First-principles data

r2SCAN meta-GGA predicts that Y6Sb3Te2Se [C2/m] has an energy of formation of -1.59 eV/atom.
r2SCAN meta-GGA predicts that Zn2SiO4 [Fd-3m] has a volume of 9.6 Å³/atom. Experiment gives Zn2SiO4 (R-3) a volume of 12.42 Å³/atom (diffraction).
DFT (PBEsol) predicts that PbSn$_{3}$S$_{2}$Se$_{2}$ [C2/m] has a volume of 25.5 Å³/atom.
DFT-LDA gives PtSnHf$_{2}$Te$_{8}$ [P3m1] (remark: doubtful: it includes the strain energy of another functional's geometry) an energy of formation of -0.49 eV/atom.
r2SCAN+SOC gives SnPbSe$_{2}$ [P4/mmm] ((001) plane strained biaxially by +1.6%) a calculated band gap of 0.00 eV.
r2SCAN meta-GGA gives In$_{3}$CdBa [I-4m2] (+2% [100] uniaxial strain) a lattice constant c of 12.25 Å, a density of 6.640 g/cm³, a mean distance to the nearest neighbour of 3.072 Å, a shortest distance from Ba to its first shell of neighbours of 3.762 Å, a longest distance from Ba to its first shell of neighbours of 3.962 Å and a mean transverse strain of -0.511 %.
DFT (PBEsol) predicts that CdHgMg4S6 [P3m1] has a lowest optical phonon at the zone centre (negative if imaginary) of 26.33 cm⁻¹.
AM05 predicts that AlGa$_{3}$AsSbP$_{2}$ [Pmm2] has an energy of mixing from Ga3AlAsSb3 and Ga3AlAsP3 in the Pmm2 structure of 27.85 meV/atom.
r2SCAN50 predicts that ZrLiNO [P-6m2] has a calculated band gap of 5.50 eV.
r2SCAN meta-GGA predicts that In$_{3}$Sc$_{2}$YSe$_{6}$ [C2/m] has a hole mass (harmonic mean over directions) of 0.217 m_e.
HSE06 hybrid DFT predicts that TiMoC [P31m] has a calculated band gap of 0.00 eV.
r2SCAN+D3(BJ) gives SrHe$_{2}$TiF$_{6}$ [Fm-3m] (remark: doubtful) a hole mass (harmonic mean over directions) of 6.339 m_e.
DFT (PBEsol) gives In$_{3}$P$_{2}$As [P-3m1] (+0.5% [0001] uniaxial strain) a resistivity from phonons at 300 K (in the basal plane) of 29.86 μΩ cm, a resistivity from phonons at 300 K (along c) of 29.52 μΩ cm, an electron-phonon coupling constant λ of 0.891 and an electrons' mean free path at 300 K of 3.956 nm.
DFT (PBEsol) gives Zn2PN3 [Cmc21] (+1% biaxial strain in the (010) plane) a lowest optical phonon at the zone centre (negative if imaginary) of 127.3 cm⁻¹, a mean electronic relative permittivity of 5.495 and a long-wavelength refractive index (mean over directions) of 2.344.
PET-MAD-S 1.6 (machine-learned potential) gives CsRbGeCl4 [I4mm] (remark: without LO-TO splitting) a top optical phonon of 201 cm-1.
r2SCAN meta-GGA predicts that Ge$_{3}$N$_{4}$ [P31c] (+2.4% [11-20] uniaxial strain) has a mean transverse strain of -0.633 %.